DFT results

Compound  Symmetry  expt.  Functional  Atomic volume [A^3/atom]
Ir3 Rh1 Zn2 Zr2  Pn-3m  -  r2SCAN  16
Bi6 O12 Th1  P1  -  r2SCANh  16
Ir1 Si3 Tc1  Pna21  -  r2SCAN  14
wolframite-type manganese molybdate  P2/c  MnMoO4 (C2/m): volume 14.23 Å³/atom (diffraction)  r2SCAN+U  11
Mg13ZnSe14  P3m1  -  r2SCAN+rVV10  20
As2 F7 Hf1 Pr3  P63/mmc  -  r2SCAN  16
As2 Be1 Li2 Zn1  I-42d  -  r2SCAN  16
Fe1 Mn1 Si2  P21  -  r2SCAN  11
W4B4Se11S  P-3m1  -  r2SCAN+rVV10  19
Be1 Ir2 Ru2 Si2  Pnma  -  PBEsol  12
Cu2 S2 Si1 Te2 Zn1  C2  -  r2SCANh  22
Ba3 Bi1 Ir1  Cmcm  -  r2SCAN+rVV10  38
As8 Cd3 Si6  P4332  -  r2SCAN+rVV10  24
MgScZr2N4  P4/mmm  -  r2SCAN  11
Br4 Cs1 I4 In5 O12 Te4  P1  -  r2SCAN  26
MgTa3N4  P-3m1  -  r2SCAN  10
RaHg2Te3  Cmcm  -  r2SCAN+D4  35
Cu1 Mg5 O6  Pmma  -  r2SCAN+U  9
Al3 La3 Li1 Se14 Y3  P3  -  r2SCAN+rVV10  24
Co3 S4 Zn1  P-4m2  -  r2SCAN  18
Al1 Ga2 O12 V3  P-1  -  r2SCAN  10
As4 In6 Se4 Zn1  F-43m  -  r2SCAN+rVV10  28
CuCrS2 (copper chromium disulfide)  R3m  volume 16.35 Å³/atom (diffraction)  r2SCAN+rVV10  16
MgWO4 (magnesium tungstate)  C2/m  MgWO4 (P2/c): volume 11.00 Å³/atom (diffraction)  r2SCAN  13